According to r2SCAN, BaMn4O8 (space group I4/m) has an E_f of -2.2 eV atom⁻¹. At the r2SCAN+U level, monoclinic CoMgO12P4 (space group C2/c, monoclinic) shows an E_f of -2.5 eV atom⁻¹. According to r2SCAN, BaGe2 (space group Pnma) has an E_f of -0.6 eV atom⁻¹. According to r2SCAN, rhombohedral ordered Mg0.5Hg0.5Se0.5S0.5 (space group R3m, rhombohedral) has an E_f of -0.9 eV atom⁻¹. According to r2SCAN, monoclinic C3Ti5V (space group C2/m, monoclinic) has an E_f of -0.7 eV atom⁻¹. According to r2SCAN, orthorhombic GeHoSi (space group Cmcm, orthorhombic) has an E_f of -0.6 eV atom⁻¹. At the r2SCAN+U level, Mg5VO6 (space group C2/m) shows an E_f of -2.9 eV atom⁻¹. According to r2SCAN, triclinic BaBiLaO6Sr (space group P-1, triclinic) has an E_f of -2.6 eV atom⁻¹. At the r2SCAN+D4 level, Bi7ZnGe8Te20 (space group P3m1) shows an E_f of -0.1 eV atom⁻¹. At the r2SCAN level, triclinic ordered Hf1.875Zr0.125CN (space group P1, triclinic) shows an E_f of -1.6 eV atom⁻¹. At the r2SCAN+U level, triclinic LiNiO8Te2 (space group P-1, triclinic) shows an E_f of -1.3 eV atom⁻¹. At the r2SCAN+rVV10 level, orthorhombic Ca2Cl5Tl (space group Cmcm, orthorhombic) shows an E_f of -2.4 eV atom⁻¹. At the r2SCAN level, tetragonal GaHf2Sb3 (space group P-4m2, tetragonal) shows an E_f of -0.5 eV atom⁻¹. At the r2SCAN level, La2Ni2Bi (space group Cmmm) shows an E_f of -0.6 eV atom⁻¹. Experimentally, CaGeO3 (P-1) has a formation enthalpy of -1280 kJ/mol (298 K, thermochemical tables). At the r2SCAN level, CaGeO3 wollastonite (space group P-1, triclinic) shows an E_f of -2.5 eV atom⁻¹. At the r2SCAN level, hexagonal InPt2Y (space group P63/mmc, hexagonal) shows an E_f of -1.1 eV atom⁻¹.